{"compound": "Hf1 Mg1 O3", "space_group": "R3c, rhombohedral", "method": "r2SCAN", "K0 [GPa]": 172}
{"compound": "H2 S3 Si2", "space_group": "P-42_1c, tetragonal", "method": "r2SCAN+D4", "K0 [GPa]": 11}
{"compound": "ZrNI", "space_group": "R-3m", "method": "r2SCAN+rVV10", "K0 [GPa]": 51}
{"compound": "Ge3 Ti3 V2", "space_group": "P6_3/mcm, hexagonal", "method": "r2SCAN", "K0 [GPa]": 145}
{"compound": "C2H7B7P2ICl", "space_group": "P2_1/c, monoclinic", "method": "r2SCAN", "K0 [GPa]": 5}
{"compound": "ThNi2In2", "space_group": "P21/m", "method": "r2SCAN", "K0 [GPa]": 105}
{"compound": "Al3 Fe4 Si1", "space_group": "I4/mmm, tetragonal", "method": "r2SCAN", "K0 [GPa]": 102}
{"compound": "U3O8(OH)2", "space_group": "P-1", "method": "r2SCAN", "K0 [GPa]": 59}
{"compound": "tetragonal Fe2B", "method": "r2SCAN", "K0 [GPa]": 240, "observed": "bulk modulus = 164 GPa"}
{"compound": "PdSe", "space_group": "P42/mbc", "method": "r2SCAN", "K0 [GPa]": 104}
{"compound": "K2Cu2Te5", "space_group": "Cmcm", "method": "r2SCAN", "K0 [GPa]": 25}
{"compound": "In1 Ni2 O6 Sb1", "space_group": "R3, rhombohedral", "method": "r2SCAN", "K0 [GPa]": 187}
{"compound": "Na2O", "space_group": "Fm-3m", "system": "no spin", "method": "r2SCAN+U", "K0 [GPa]": 53, "observed": "Na2O (Fm-3m): bulk modulus = 55.6 GPa (synchrotron powder X-ray diffraction in a diamond anvil cell)"}
{"compound": "As1 Au1 O4", "space_group": "C2/c, monoclinic", "method": "r2SCAN", "K0 [GPa]": 28}
{"compound": "As1 Sc1 Te1", "space_group": "P4/nmm, tetragonal", "method": "r2SCAN", "K0 [GPa]": 70}
{"compound": "Au1 K1 O2", "space_group": "Pmmm, orthorhombic", "method": "r2SCAN", "K0 [GPa]": 57}
{"compound": "Al1 Ba1 H5", "space_group": "Pna2_1, orthorhombic", "method": "r2SCAN", "K0 [GPa]": 40}
{"compound": "Gd2AgTl", "space_group": "Fm-3m", "method": "r2SCAN", "K0 [GPa]": 65}
{"compound": "byströmite (MgSb2O6)", "method": "r2SCAN", "K0 [GPa]": 187}
{"compound": "C6H8O2N3Cl", "space_group": "P2_1/c, monoclinic", "method": "r2SCAN+D4", "K0 [GPa]": 13}
{"compound": "Ba1 Ge2 O5", "space_group": "Cmce, orthorhombic", "method": "r2SCAN", "K0 [GPa]": 113}
{"compound": "sphalerite-type CdSe", "method": "r2SCAN", "K0 [GPa]": 52, "observed": "CdSe (P63mc): bulk modulus = 53 GPa"}
{"compound": "anti-Ruddlesden–Popper Ca4As2O", "space_group": "I4/mmm, tetragonal", "method": "r2SCAN", "K0 [GPa]": 62}
{"compound": "MgSeO4", "space_group": "Pnma", "method": "r2SCAN", "K0 [GPa]": 66}